First-principles data

Task: estimate the GGA-PBEsol result for SrCdO2 (P4/mmm) (on the lattice of SrFeO2).
Answer: compression modulus 221 GPa

Q: What does GGA-PBEsol give for SnGe₂SiO₈ (Cmm2, #35)?
A: The compression modulus is 232 GPa.

Task: estimate the r2SCAN meta-GGA result for RbSn₂AsBr₂ (P6̄m2, #187) (fixed RbPb₂AsBr₂ cell).
Answer: compression modulus 25 GPa

Q: What does PET-MAD-S 1.6 (machine-learned potential) give for In2GaNSb2 (P3m1)?
A: The compression modulus is 57 GPa.

Task: estimate the PET-OMat-S (machine-learned potential) result for the Co-Cu-Al compound CoCuAl (P3m1, #156).
Answer: compression modulus 133 GPa

Task: estimate the PET-MAD-S 1.6 (machine-learned potential) result for NaBr (P63/mmc) (started as wurtzite).
Answer: compression modulus 17 GPa
Experiment gives NaBr (Fm-3m) a bulk modulus of 20.6 GPa.

Q: What does PET-OMAD-S (machine-learned potential) give for the Au-Ag compound AuAg (P6̄m2, #187)?
A: The compression modulus is 140 GPa.

Task: estimate the GGA-PBE result for alpha-Ti (P6₃/mmc, #194).
Answer: compression modulus 112 GPa
When it is measured, the bulk modulus is 108 GPa (polycrystal, 293 K).

Task: estimate the PET-MAD-S 1.6 (machine-learned potential) result for cadmium zinc sulfide (CdZnS₂) (P4̄m2, #115).
Answer: compression modulus 67 GPa

Q: What does SevenNet-0 (machine-learned potential) give for Mg₂GeSiO₆ (Cc, #9)?
A: The compression modulus is 91 GPa.

Q: What does CHGNet 0.3.0 (machine-learned potential) give for magnesium cobalt oxide (MgCoO₂) (P3m1, #156) (remark: not the ground state)?
A: The compression modulus is 92 GPa.

Q: What does PET-OMat-S (machine-learned potential) give for the Co-Pd-Pt compound CoPd₂Pt (P2/m, #10)?
A: The compression modulus is 170 GPa.

Task: estimate the GGA-PBE result for TiSiC₂ (P6₃mc, #186).
Answer: compression modulus 178 GPa

Q: What does MACE-MPA-0 (machine-learned potential) give for GeNb₂O₆ (R3, #146)?
A: The compression modulus is 54 GPa.

Q: What does PET-MAD-S 1.6 (machine-learned potential) give for Ti2TaNbRu4 (Pmmm)?
A: The compression modulus is 165 GPa.

Task: estimate the GGA-PBEsol result for gallium aluminum arsenide (GaAl₂As₃) (I4̄m2, #119).
Answer: compression modulus 71 GPa

Q: What does MACE-MPA-0 (machine-learned potential) give for ScNbO4 (P21)?
A: The compression modulus is 192 GPa.

Task: estimate the MACE-MPA-0 (machine-learned potential) result for BaMoO₂S (P4/mmm, #123).
Answer: compression modulus 90 GPa

Q: What does PET-OMAD-S (machine-learned potential) give for lead germanide (Pb₃Ge₇) (R3m, #160)?
A: The compression modulus is 47 GPa.

Task: estimate the PET-OMat-S (machine-learned potential) result for NiZnGa2 (P-3m1).
Answer: compression modulus 39 GPa

Task: estimate the GGA-PBEsol result for SbB₃O₆ (C2, #5).
Answer: compression modulus 51 GPa

Q: What does MACE-MPA-0 (machine-learned potential) give for lanthanum yttrium aluminum oxide (La₂YAlO₆) (Amm2, #38)?
A: The compression modulus is 130 GPa.

Q: What does PET-OMat-S (machine-learned potential) give for barium selenide (BaSe) (P6₃/mmc, #194) (relaxed at 0.5 GPa from wurtzite)?
A: The compression modulus is 29 GPa.
Measurements on BaSe (Fm-3m) at ambient pressure find a bulk modulus of 41.5 GPa.

Q: What does r2SCAN meta-GGA give for hafnium titanium nitride (Hf₃TiN₄) (Pm3̄m, #221)?
A: The compression modulus is 290 GPa.